Computed values

Calculations on orthorhombic Cd7S3Se2Te2 [#44] with PBE yield a lattice constant a of 4.387 Å, a lattice constant b of 30.80 Å, a lattice constant c of 6.174 Å, a density of 5.161 g/cm³, a mean distance to the nearest neighbour of 2.640 Å and a shortest distance from S to its first shell of neighbours of 2.572 Å.
Calculations on tetragonal ordered Hf0.5Zr0.25Ti0.25O2 [#121] with r2SCAN yield a lattice constant a of 5.010 Å, a lattice constant c of 10.41 Å, a density of 7.932 g/cm³, a mean distance to the nearest neighbour of 1.972 Å, a shortest distance from Ti to its first shell of neighbours of 1.856 Å and a longest distance from Ti to its first shell of neighbours of 1.856 Å.
With PBEsol, we obtain for AlNbO4 [P-4m2] a lattice constant a of 3.377 Å, a lattice constant c of 5.122 Å, a density of 5.226 g/cm³ and a mean distance to the nearest neighbour of 1.901 Å.
Calculations on orthorhombic FeV2O5 [#63] with PBE+U yield a lattice constant a of 3.838 Å, a lattice constant b of 9.711 Å and a lattice constant c of 10.17 Å.
With PBE, we obtain for beta-tridymite silica [#194] a lattice constant a of 5.306 Å, a lattice constant c of 8.660 Å, a density of 1.890 g/cm³, a mean distance to the nearest neighbour of 1.624 Å, a shortest distance from Si to its first shell of neighbours of 1.624 Å and a longest distance from Si to its first shell of neighbours of 1.624 Å. In the lab, it shows a = 5.05, c = 8.26 Å (tridymite, single crystal, hexagonal) and a density of 2.2 g/cm³ (high tridymite, high-temperature form).
With PBE, we obtain for monoclinic Mg5Zn2O7 [#12] ((100) biaxial strain, ε = -1.5%) a lattice constant a of 13.26 Å, a lattice constant b of 2.978 Å, a lattice constant c of 7.293 Å, a density of 4.523 g/cm³, a mean distance to the nearest neighbour of 2.107 Å and a shortest distance from O to its first shell of neighbours of 2.094 Å.
With r2SCAN+rVV10, we obtain for Sn2WMoSe8 [Imm2] (-1.2% uniaxial strain along [001]) a lattice constant a of 3.545 Å, a lattice constant b of 25.79 Å, a lattice constant c of 6.052 Å, a density of 6.897 g/cm³, a mean distance to the nearest neighbour of 2.625 Å and a shortest distance from Mo to its first shell of neighbours of 2.588 Å.
With PBE+D3(BJ), we obtain for hexagonal BiVS4 [#187] a lattice constant a of 3.406 Å, a lattice constant c of 12.01 Å, a density of 5.343 g/cm³, a mean distance to the nearest neighbour of 2.569 Å, a shortest distance from S to its first shell of neighbours of 2.421 Å and a longest distance from S to its first shell of neighbours of 2.717 Å.
Calculations on hexagonal YRu3GaBi [#187] with PBEsol yield a lattice constant a of 5.618 Å, a lattice constant c of 4.058 Å, a density of 10.04 g/cm³ and a mean distance to the nearest neighbour of 2.676 Å.
Calculations on Ba2Ag2PBi [P-6m2] (+1.5% biaxial strain in the (11-20) plane) with PBEsol yield a lattice constant a of 4.749 Å, a lattice constant c of 9.089 Å, a density of 6.923 g/cm³, a mean distance to the nearest neighbour of 2.950 Å, a shortest distance from Ba to its first shell of neighbours of 3.439 Å and a longest distance from Ba to its first shell of neighbours of 3.700 Å.
With PBEsol, we obtain for β-silicon nitride ((0001) biaxial strain, ε = -0.8%) a lattice constant a of 7.566 Å, a lattice constant c of 2.921 Å, a density of 3.217 g/cm³, a mean distance to the nearest neighbour of 1.727 Å, a shortest distance from N to its first shell of neighbours of 1.724 Å and a longest distance from N to its first shell of neighbours of 1.737 Å. When unstrained Si3N4 (β, P63/m) is measured, a = 7.595, c = 2.902 Å (X-ray diffraction) and the density is 3200 kg/m³.
Calculations on rhombohedral Ta2CSi [#166] with PBE yield a lattice constant a of 3.148 Å, a lattice constant c of 19.82 Å, a density of 11.78 g/cm³ and a mean distance to the nearest neighbour of 2.328 Å.
With PBE, we obtain for trigonal Co3Pd5Ni2 [#156] a lattice constant a of 2.686 Å, a lattice constant c of 21.37 Å, a density of 10.27 g/cm³, a mean distance to the nearest neighbour of 2.557 Å, a shortest distance from Pd to its first shell of neighbours of 2.603 Å and a longest distance from Pd to its first shell of neighbours of 2.854 Å.
Calculations on orthorhombic Cd3Zn4O7 [#44] with r2SCAN yield a lattice constant a of 3.344 Å, a lattice constant b of 23.56 Å, a lattice constant c of 4.850 Å, a density of 6.178 g/cm³ and a mean distance to the nearest neighbour of 2.025 Å.
With PBEsol, we obtain for tetragonal TeMoO6 [#123] (at 5 GPa) a lattice constant a of 3.758 Å, a lattice constant c of 7.508 Å, a density of 5.005 g/cm³ and a mean distance to the nearest neighbour of 1.876 Å.
Calculations on Cs2NaInCl6 [Fm-3m] with PBEsol yield a lattice constant a of 10.49 Å, a density of 3.541 g/cm³ and a mean distance to the nearest neighbour of 2.776 Å. In experiments on Cs2NaInCl6 (Fm-3m), a = 10.536 Å (powder X-ray diffraction).
Calculations on FePt2Ni [P4/mmm] (-1.2% uniaxial strain along [001]) with PBE yield a lattice constant a of 2.731 Å, a lattice constant c of 7.314 Å, a density of 15.36 g/cm³, a mean distance to the nearest neighbour of 2.658 Å, a shortest distance from Ni to its first shell of neighbours of 2.656 Å and a longest distance from Ni to its first shell of neighbours of 2.731 Å. Experiment gives unstrained FePt2Ni (ferronickelplatinum, P4/mmm) a = 3.871, c = 3.635 Å and a density of 15.39 g/cm³.
Calculations on Cu3Sn [P63/mmc] (-3% biaxial strain in the (0001) plane) with LDA yield a lattice constant a of 5.269 Å, a lattice constant c of 4.315 Å, a density of 9.904 g/cm³, a mean distance to the nearest neighbour of 2.537 Å, a shortest distance from Cu to its first shell of neighbours of 2.504 Å and a longest distance from Cu to its first shell of neighbours of 2.765 Å. In experiments on unstrained Cu3Sn (phase not stated), the density is 8.9 g/cm³ (298 K).
With PBEsol, we obtain for hexagonal vanadium diboride a lattice constant a of 2.983 Å, a lattice constant c of 2.989 Å, a density of 5.232 g/cm³ and a mean distance to the nearest neighbour of 1.908 Å. Measurements on it find a = 3.001, c = 3.061 Å (AlB2 type) and a density of 5.1 g/cm³ (AlB2 type, X-ray density).
Calculations on cotunnite (lead chloride) ((001) biaxial strain, ε = +4.5%) with r2SCAN yield a lattice constant a of 8.004 Å, a lattice constant b of 4.754 Å, a lattice constant c of 8.808 Å, a density of 5.511 g/cm³, a mean distance to the nearest neighbour of 2.825 Å and a shortest distance from Pb to its first shell of neighbours of 2.772 Å. As measured, PbCl2 (Pnma) has a = 7.605 Å (compiled crystal data, on the paper's own axes). As measured, unstrained PbCl2 (Pnma) has a density of 5.81 g/cm³.
With PBE, we obtain for tetragonal PbCdH4 [#123] (at 2 GPa) a lattice constant a of 3.722 Å, a lattice constant c of 5.323 Å, a density of 7.288 g/cm³, a mean distance to the nearest neighbour of 2.253 Å, a shortest distance from H to its first shell of neighbours of 2.235 Å and a longest distance from H to its first shell of neighbours of 2.847 Å.
With PBEsol, we obtain for tetragonal Sr2TiMnO6 [#123] (remark: not the ground state) a lattice constant a of 3.857 Å, a lattice constant c of 7.654 Å, a density of 5.454 g/cm³, a mean distance to the nearest neighbour of 2.062 Å, a shortest distance from O to its first shell of neighbours of 1.870 Å and a longest distance from O to its first shell of neighbours of 1.957 Å.
With PBE+D3(BJ), we obtain for trigonal ordered InSe0.75S0.25 [#156] a lattice constant a of 3.994 Å, a lattice constant c of 16.62 Å, a density of 5.266 g/cm³ and a mean distance to the nearest neighbour of 2.630 Å.
Calculations on TaGaP [P-62m] (+1.5% uniaxial strain along [0001]) with PBEsol yield a lattice constant a of 6.884 Å, a lattice constant c of 3.395 Å, a density of 10.07 g/cm³, a mean distance to the nearest neighbour of 2.580 Å, a shortest distance from P to its first shell of neighbours of 2.517 Å and a longest distance from P to its first shell of neighbours of 2.718 Å.